Calculated properties

* NaBa3IrO6 (R-3c): r2SCAN unit cell dimension a 10.15 angstrom, cell length c 11.87 angstrom [observed: a = 10.128, c = 11.905 Å (diffraction)]
* Au2SnSb (R3m): PBEsol unit cell dimension a 4.138 angstrom, cell length c 18.68 angstrom, ρ 11.41 g/cm^3, avg. NN distance rNN 2.826 angstrom, separation of the closest pair of atoms 2.804 angstrom